First-principles data

We ran DFT (r2SCAN) on the point defect Fe_Pt (next to 3 Mg, 5 Pd and 4 Pt) in Mg2Pt3Pd2 (space group C2/m, #12) (1 in 12) and found that its D(E) averaged from about 0.4 eV below to about 0.4 eV above EF is 0.529 states/eV per atom, its spin polarisation in the vicinity of the Fermi level is -11.63 %, its total spin moment per cell is 4.282 Bohr magnetons and its largest local spin magnetic moment μ_spin is 3.497 Bohr magnetons.
When the (100) surface of ordered PbSe0.4Te0.6 (space group I4/mmm, #139) (8.9 Å film) is calculated with HSE12, the ionization potential is 5.07 eV.
We ran DFT (LDA) on the (010) surface of Ag3Zn3Ga2 (space group C2/m, #12) (6.8 Å film) (remark: doubtful: it includes the strain energy of another functional's geometry) and found that its surface energy per unit area is 1.30 J m⁻².
When a 2D slab of H2CoO2 (space group P-3m1, #164) (3 layers) is calculated with rev-vdW-DF2, the WF is 2.25 eV.
We ran PET-MAD-S 1.6 (machine-learned potential) on Cd2SiGeP3As (space group P1, #1) and found that its V/N is 22.5 A^3/atom.
When CuCdBi (space group F-43m, #216) is calculated with DFT (r2SCAN), the V/N is 22.6 A^3/atom.
We ran DFT (LDA) on the (001) surface of Ti4In2C (space group I4_1/amd, #141) (12.7 Å film) and found that its WF is 4.18 eV.
When TiCl3 (space group C2/c, #15) is calculated with rVV10 (remark: doubtful: the average over energy may be far from the value at the Fermi level itself, and can even change the other way), the spin polarisation in the vicinity of the Fermi level is 86.98 %.
We ran DFT-PBEsol on Y3Pt2AuZn3 (space group P-62m, #189) and found that its lowest optical-branch frequency at the BZ center (negative for an imaginary mode) is 76.38 cm^-1.
We ran hybrid DFT (HSE06) on the (11-20) surface of Mg2InN (space group P6_3/mmc, #194) (8.0 Å film) and found that its WF is 3.79 eV.
When the point defect Vac_Cl^× (15-fold site) in Ba7F12Cl2 (space group P-6, #174) (42-atom cell) is calculated with hybrid DFT (HSE06), the average outward displacement of the defect's nearest neighbors is -0.005 Å and the largest displacement of a host atom is 0.008 Å.
When MnPt2Ni9 (space group P-3m1) is calculated with MACE-MPA-0 (machine-learned potential), the lowest optical-branch frequency at the BZ center (negative for an imaginary mode) is 83.79 cm^-1.
When tetragonal BaNi2P4 is calculated with DFT (r2SCAN), the D(E) averaged from about 0.4 eV below to about 0.4 eV above EF is 0.381 states/eV per atom.
When the (110) surface of Ti2Mo2Ru (space group I4/mmm) (4.4 Å film) is calculated with r2SCAN+D3(BJ)-ATM, the WF is 4.41 eV.
When a (10-11) thin film of Rb2HfCl6 (about 12 Å thick ({111} on the underlying cubic axes), with K for the outermost Rb) is calculated with hybrid DFT (HSE06) (remark: doubtful: the cells may differ in a second way, such as a distortion that only some of them made, so their differences needn't come from the stated change), the conduction band minimum below the vacuum level is 2.50 eV.
We ran r2SCAN+rVV10 on the point defect Nb_Mo in MoOCl3 (space group P2_1/c, #14) (1 in 8) and found that its total spin moment per cell is 7 Bohr magnetons and its largest local spin magnetic moment μ_spin is 0.453 Bohr magnetons.
When the (100) surface of Cr2NiB2 (space group Immm, #71) (10.6 Å film) is calculated with DFT-PBEsol, the surface energy per unit area is 4.16 J m⁻².
When a neutral Ni vacancy (site 6 of 7) in IrNi14Ga (space group Amm2) (48-atom cell, from the pure elements) is calculated with DFT (r2SCAN) (remark: doubtful), the formation energy E_f is 1.19 eV.
When Mg2YAg (space group Imm2) is calculated with r2SCAN+SOC, the D(E) averaged from about 0.4 eV below to about 0.4 eV above EF is 0.535 states/eV per atom.
We ran hybrid DFT (HSE06) on the (001) surface of Cu7GaAl4 (space group P-1, #2) (19.0 Å film) (remark: doubtful: it includes the strain energy of another functional's geometry) and found that its surface energy per unit area is 1.05 J m⁻².
We ran HISS on the (110) surface of Ta2CN (space group Cmc2_1, #36) (8.2 Å film) (remark: doubtful: it includes the strain energy of another functional's geometry) and found that its surface energy per unit area is 2.98 J m⁻².
When Pt4Ag2SeS5 (space group Cm, #8) is calculated with DFT-PBEsol, the polycrystalline shear modulus in the Voigt-Reuss-Hill approximation is 24.58 GPa, the E_VRH is 66.43 GPa, the highest zone-center phonon frequency of the computed cell is 360.2 cm^-1, the ΔE_mix vs. P-3m1 Pt2AgSe3 and P-3m1 Pt2AgS3 is 3.101 meV/atom, the Poisson's ratio (Voigt–Reuss–Hill average) is 0.351 and the polycrystalline longitudinal sound velocity is 3.389 km/s.
In the lab, SrSnO3 (Pnma) shows a band gap of 4.16 eV. When orthorhombic SrSnO3 (space group Pnma) is calculated with DFT (r2SCAN), the calculated widest band gap in the vicinity of the Fermi level is 2.623 eV and the calculated gap between the highest occupied and lowest unoccupied levels is 2.623 eV.
When a sheet of PbMn2Br6 (space group C2/m) (2 layers) is calculated with HSE06+D3(BJ), the ionization potential is 7.29 eV.
When the point defect Cl_N (next to 5 Ti and 1 V) in Ti5VC3N3 (space group Pm, #6) (1 in 6) is calculated with DFT (r2SCAN), the unit-cell parameter a is 4.333 Å, the unit cell dimension b is 4.320 Å, the c lattice constant is 6.840 Å, the avg. dopant–NN distance (6 neighbors) is 2.387 Å and the relative change in volume per atom is 5.219 %.
We ran r2SCAN+SOC on the point defect Vac_Pd^× (14-fold site) in YPd4Al3 (space group R-3m, #166) (32-atom cell, from the pure elements) (remark: doubtful: it includes the strain energy of another functional's geometry) and found that its formation energy E_f is 1.98 eV.
When the (11-20) surface of Y3C2 (space group P-3m1, #164) (3.6 Å film) is calculated with hybrid DFT (HSE06) (remark: doubtful: it includes the strain energy of another functional's geometry), the surface energy per unit area is 1.25 J m⁻².
When undoped Mg2PN3 (Cmc21) is measured, the band gap is 5.3 eV (powder, N K-edge X-ray emission and absorption spectroscopy). We ran DFT (r2SCAN) on Mn substituting for Mg in Mg2PN3 (space group Cmc21) (1 in 16) and found that its calculated widest band gap in the vicinity of the Fermi level is 2.885 eV and its calculated gap between the highest occupied and lowest unoccupied levels is 2.885 eV.
We ran hybrid DFT (HSE06) on P substituting for Te (site 2 of 4) in Cd5Hg3Se2Te6 (space group Pmm2) (1 in 12) (remark: doubtful: it includes the strain energy of another functional's geometry) and found that its substitutional energy is 1.86 eV.
When the (010) surface of InGaPAs (space group Pmm2, #25) (10.2 Å film) is calculated with hybrid DFT (HSE06), the conduction band minimum below the vacuum level is 3.94 eV.
When the (110) surface of Ca2RuRhO6 (space group C2/m) (5.9 Å film) is calculated with DFT (r2SCAN), the D(E) averaged from about 0.2 eV below to about 0.2 eV above EF is 0.392 states/eV per atom, the spin polarisation in the vicinity of the Fermi level is 2.72 % and the largest local spin magnetic moment μ_spin is 1.135 Bohr magnetons.
When the (100) surface of BaIrNiAs2 (space group I-4m2) (6.0 Å film) is calculated with DFT-PBEsol, the surface energy per unit area is 0.91 J m⁻².